Calculated properties

formula	symmetry	expt.	theory	remark	volume [Å³ per atom]
CuGaS2	R3m, No. 160	CuGaS2 (I-42d): volume 18.72 Å³/atom (diffraction)	revPBE+D3(BJ)	-	16.8
Co	Fmmm	Co (Fm-3m): volume 11.13 Å³/atom (diffraction)	MACE-MPA-0 (machine-learned potential)	not the ground state; doubtful: it relaxed to a cell whose proportions differ from the given one's by over 8%	11.1